Simulation summary

KRuPb2O6 (space group P21/c)
functional: DFT (PBEsol)
volume: 14.7 Å³/atom

Sn2Pb2S3Te (space group P-1, #2), (100)-oriented surface, thickness t = 6.9 Å
functional: r2SCAN meta-GGA
remark: doubtful: the cells may differ in a second way, such as a distortion that only some of them made, so their differences needn't come from the stated change
conduction band minimum below the vacuum level: 4.74 eV

Ga7As5Sb2 (space group Cm, #8), neutral Sb vacancy (site 2 of 2), simulation box of 42 atoms
functional: r2SCAN meta-GGA
mean radial displacement of the defect's first coordination shell (positive outward): -0.321 Å
largest atomic shift in the host crystal: 0.849 Å

PtRh2Mg5 (space group Pbam, #55), Pt-site Co, 1 in every 4 substituted
functional: DFT (PBEsol)
N(E) within ~0.4 eV of E_F: 0.433 states/eV per atom

Cu4Pd5 (space group I4/mmm, #139), neutral Pd vacancy (next to 6 Cu and 6 Pd), simulation box of 27 atoms
functional: HSE06 hybrid DFT
N(E) within ~0.4 eV of E_F: 0.410 states/eV per atom

ZnO (zinc oxide) (space group F-43m, #216), Zn-site Fe, 1 in every 16 substituted
functional: HSE06 hybrid DFT
remark: doubtful: the moment doesn't fit the electron count, so bands are partly filled on this k-mesh
calculated largest E_g near the Fermi energy: 2.109 eV
calculated E_gap (HOMO-LUMO): 0.000 eV
total spin moment per cell: 4.25 Bohr magnetons
maximum local spin moment: 3.756 Bohr magnetons
measured: undoped ZnO (zinc blende, F-43m): band gap 3.27 eV

Pd2MgCa2 (space group Immm, #71), (010)-oriented surface, thickness t = 11.7 Å
functional: HSE06 hybrid DFT
calculated band-gap energy: 0.00 eV

Nb3Te2 (space group I4/mmm)
functional: rev-vdW-DF2
heat of formation: -0.34 eV atom⁻¹

AlGaN2 (space group Pna2_1, #33)
functional: r2SCAN meta-GGA
volume: 10.9 Å³/atom

Mn5PtC2 (space group Immm)
functional: r2SCAN meta-GGA
density ρ: 8.901 g/cm^3
mean distance to the closest neighbouring atom: 2.182 Å
lattice constant a: 3.000 Å
lattice constant b: 5.328 Å
c: 11.53 Å
average distance between Mn and its 2 nearest neighbours: 2.128 Å

Fe3N2 (space group Pnma, #62)
functional: DFT (PBEsol)
N(E) within ~0.4 eV of E_F: 0.840 states/eV per atom
degree of spin polarisation around E_F: -20.50 %
G_VRH: 111.7 GPa
Young's modulus E in the Hill approximation: 292.6 GPa
maximum local spin moment: 1.901 Bohr magnetons
Voigt-Reuss-Hill Poisson ratio ν_VRH: 0.309

Ca2Ta2O7 (calcium pyrotantalate) (space group Fd-3m, #227), Ta-site Ag, 1 in every 8 substituted
functional: PET-OMat-S (machine-learned potential)
energy of substitution: 12.05 eV

Ga3AlS4F4 (space group P3m1, #156)
functional: PBEsol+D3(BJ)
remark: doubtful: it includes the strain energy of another functional's geometry
heat of formation: -1.57 eV atom⁻¹

AuCuGa2O4 (space group P-6m2), Ni substituting for Cu, 1 in 4
functional: PBEsol+DMFT
maximum dynamically screened moment of a d shell in the paramagnetic state: 1.004 Bohr magnetons
instantaneous d-shell moment (maximum over sites): 1.130 Bohr magnetons

Re2S3Se (space group P-1, #2), nanosheet, 2-layer stack
functional: MACE-MPA-0+D3(BJ) (machine-learned potential)
cleaving energy: 0.52 J/m2

D022 niobium trialuminide, Al-site Co (site 2 of 2), 1 in every 27 substituted
functional: r2SCAN meta-GGA
N(E) within ~0.4 eV of E_F: 0.261 states/eV per atom
degree of spin polarisation around E_F: -8.24 %
maximum local spin moment: 1.769 Bohr magnetons

Nb2C (space group P-3m1), W substituting for Nb, 1 in 18
functional: AM05
N(E) within ~0.4 eV of E_F: 0.478 states/eV per atom

Na6AsPS8 (space group Pm, #6)
functional: r2SCAN meta-GGA
remark: doubtful
electron effective mass: 2.03 mₑ

CsVSe2 (space group C2/c), (001) surface, 8.0 Å film
functional: r2SCAN meta-GGA
calculated band-gap energy: 0.41 eV

GaIn3Sb4 (space group C2, #5), neutral Sb vacancy (site 2 of 2), simulation box of 24 atoms
functional: HSE06 hybrid DFT
N(E) within ~0.4 eV of E_F: 0.361 states/eV per atom

OsSi2 (space group Cmce), Ru substituting for Os (site 2 of 2), 1 in 8
functional: r²SCAN+rVV10
calculated largest E_g near the Fermi energy: 1.125 eV
calculated E_gap (HOMO-LUMO): 1.125 eV
measured: undoped OsSi2 (Cmce): band gap 1.4 eV (thermal activation of high-temperature resistivity)

ScNi6Ge4 (space group P-6m2), Sn substituting for Ge (9-fold site), 1 in 12
functional: r²SCAN+SOC
N(E) within ~0.4 eV of E_F: 0.496 states/eV per atom

VTlCs2Se4 (space group I-42m, #121), Tl-site Cd, 1 in every 4 substituted
functional: TASK
total spin moment per cell: 1 Bohr magnetons
maximum local spin moment: 0.866 Bohr magnetons

Ga2Pd5Ba (space group Immm, #71), (100)-oriented surface, thickness t = 9.9 Å
functional: WC
remark: doubtful: it includes the strain energy of another functional's geometry
E_surf: 1.13 J/m2